First-principles data

DFT-PBEsol run on orthorhombic RuRhNiAg [Cmm2] finished: near-Fermi-level density of states (DOS, window half-width ≈ 0.2 eV) = 1.459 states/eV per atom, ⟨vF⟩ = 2.552 10⁵ m/s
DFT-r2SCAN run on C15 CaPt2 [Fd-3m], on the lattice of CaRh2 finished: near-Fermi-level density of states (DOS, window half-width ≈ 0.2 eV) = 0.666 states/eV per atom
DFT-HSE06 run on tetragonal ordered Pd4Te0.5S0.5 [P-4], +3% shear deformation between [110] and [001] finished: near-Fermi-level density of states (DOS, window half-width ≈ 0.2 eV) = 0.340 states/eV per atom, strain energy per atom = 1.767 meV per atom, shear stress τ = 1.167 GPa
DFT (LDA) run on CdAu2Ga [P63/mmc] finished: near-Fermi-level density of states (DOS, window half-width ≈ 0.2 eV) = 0.202 states/eV per atom
DFT-r2SCAN run on hexagonal HfSi2 [P6222], in the unit cell of TiSi2 finished: near-Fermi-level density of states (DOS, window half-width ≈ 0.2 eV) = 0.291 states/eV per atom
DFT-HSE06 run on Lu3Sc3Al2N [Fmm2] finished: near-Fermi-level density of states (DOS, window half-width ≈ 0.2 eV) = 0.726 states/eV per atom
DFT-PBEsol run on B19 TiAu [Pmma], +1.5% uniaxial strain along [010], other dimensions held finished: near-Fermi-level density of states (DOS, window half-width ≈ 0.2 eV) = 0.986 states/eV per atom, ⟨vF⟩ = 3.024 10⁵ m/s, spin polarisation of the electronic states near the Fermi level = 10.21 %, largest single-site spin moment (m_max) = 0.461 μB, strain energy per atom = 1.843 meV per atom, applied uniaxial stress (σ > 0 for tension) = 2.443 GPa [measured: TiAu (Pmma): ordered moment 0.15 μB (for Ti, at 2 K, by neutron diffraction, on a polycrystal)]
DFT-r2SCAN run on tetragonal Zn2InSb2 [I4/mmm], (110) plane strained biaxially by +2.4%, remaining dimensions unchanged finished: near-Fermi-level density of states (DOS, window half-width ≈ 0.2 eV) = 0.289 states/eV per atom, strain energy per atom = 5.119 meV per atom, mean in-plane stress σ∥ (positive = tensile) = 1.338 GPa
OFR2 run on corundum-type V2O3 [R-3c] finished: near-Fermi-level density of states (DOS, window half-width ≈ 0.2 eV) = 0.658 states/eV per atom, spin polarisation of the electronic states near the Fermi level = 98.86 %, largest single-site spin moment (m_max) = 1.871 μB [measured: ordered moment 1.2 μB (for V)]
DFT-r2SCAN run on cubic IrMgIn3 [Pm-3m] finished: near-Fermi-level density of states (DOS, window half-width ≈ 0.2 eV) = 0.412 states/eV per atom
HSE06+D3(BJ) run on alpha-SnO [P4/nmm], -2.4% uniaxial strain along [110] finished: near-Fermi-level density of states (DOS, window half-width ≈ 0.2 eV) = 0.043 states/eV per atom, strain energy per atom = 6.240 meV per atom, applied uniaxial stress (σ > 0 for tension) = -4.966 GPa
DFT-r2SCAN run on cubic Hf7AlN2 [Fm-3m] finished: near-Fermi-level density of states (DOS, window half-width ≈ 0.2 eV) = 0.819 states/eV per atom, GH = 72.04 GPa, Hill Young's modulus EH = 187.9 GPa, C11 = 249.5 GPa, C12 = 115.0 GPa, C44 = 75.43 GPa
rMS-RPBEl run on tetragonal La2RhIn4Ge2 [I4/mmm] finished: near-Fermi-level density of states (DOS, window half-width ≈ 0.2 eV) = 0.413 states/eV per atom
DFT (LDA) run on Zr4BN3 [Pm-3m], at 6 GPa finished: near-Fermi-level density of states (DOS, window half-width ≈ 0.2 eV) = 0.316 states/eV per atom
DFT-PBEsol run on cubic SrVO3 [Pm-3m] finished: near-Fermi-level density of states (DOS, window half-width ≈ 0.2 eV) = 0.322 states/eV per atom
DFT-HSE06 run on tetragonal IrTi4Al5 [P4/mmm] finished: near-Fermi-level density of states (DOS, window half-width ≈ 0.2 eV) = 0.543 states/eV per atom